Within DFT-LDA, stannite ZnCu₂GeS₄ (+2.4% uniaxial strain along [001]) is found to have a lowest q = 0 optical phonon frequency ν_opt (minus sign if imaginary) of 84.93 cm⁻¹. Within r²SCAN, B₂Al₃As₅ (I4̄m2) is found to have a cell volume per atom of 19.0 Å^3/atom. Ag₂PdI₆ (P3̄1m) was studied in vdW-DF3-opt1, where its cell volume per atom equals 30.8 Å^3/atom. Within GGA-PBEsol, ZnCdMg₂Te₄ (P3m1) is found to have a Debye temperature from elastic constants of 176.8 K. Lu5YO9 (P3m1) was studied in GGA-PBEsol (remark: without LO-TO splitting), where its highest phonon wavenumber at q = 0 (without LO–TO splitting) equals 545 cm⁻¹. Sr₃SSe₂ (P3̄m1) was studied in TASK, where its me* equals 0.41 m_0. Within BLYP, In₆CdZn₂Y₃ (C2/m) is found to have an electronic density of states near the Fermi level (within about 0.4 eV) of 0.396 states/eV per atom. Al6P3AsSb2 (P3m1) was studied in PET-OMAD-S (machine-learned potential), where its elastic stiffness constant C44 equals 29.97 GPa, its Poisson's ratio νH in the Hill approximation equals 0.290, its hardness (Vickers, empirical estimate) equals 4.900 GPa, its longitudinal acoustic velocity (polycrystalline average) equals 5.702 km s⁻¹, its S-wave velocity of the polycrystalline material equals 3.099 km s⁻¹ and its Debye temperature from elastic constants equals 359.5 K. Al₄P₃As (P3m1) was studied in GFN1-xTB (tight binding), where its cell volume per atom equals 21.5 Å^3/atom. Bi₄GaIn₃ (P4̄m2) was studied in vdW-DF2, where its electronic density of states near the Fermi level (within about 0.2 eV) equals 0.246 states/eV per atom. Al₂GaInN₄ (R3̄m) was studied in HSE, where its theoretical Eg equals 3.39 eV. NiNa₂O₂ (P3̄m1) was studied in CHGNet 0.3.0 (machine-learned potential) (remark: doubtful: it relaxed to a cell whose proportions differ from the given one's by over 8%), where its cell volume per atom equals 18.1 Å^3/atom. In the lab, NiNa2O2 (Cmc21) shows a volume of 11.84 Å³/atom (diffraction). Within r²SCAN, MgAs3P (Pc) is found to have a hole effective mass (harmonic mean over directions) of 0.313 m_0, a maximum zone-centre phonon frequency ω_max of the modelled cell of 381.4 cm⁻¹ and an enthalpy of mixing ΔH_mix from the P21/c end members MgP₄ and MgAs₄ of 20.13 meV per atom. Within OFR2, Mn2Ge (P63/mmc) is found to have an electronic density of states near the Fermi level (within about 0.2 eV) of 0.733 states/eV per atom, a spin polarisation near the Fermi level of -12.81 % and a maximum local spin moment of 2.649 μB. Within GGA-PBEsol, AlPtCa (P4/nmm) is found to have a lowest q = 0 optical phonon frequency ν_opt (minus sign if imaginary) of 84.36 cm⁻¹, a phonon-limited in-plane resistivity ρab at 300 K of 10.31 μΩ cm, a c-axis ρe-ph at 300 K of 46.75 μΩ cm, a λep of 0.330 and an electronic MFP λe (T = 300 K) of 9.028 nm. Within r²SCAN, AlGa₃N₃As (Pm) (on the lattice of In3AlN3As) is found to have a lowest q = 0 optical phonon frequency ν_opt (minus sign if imaginary) of 90.92 cm⁻¹.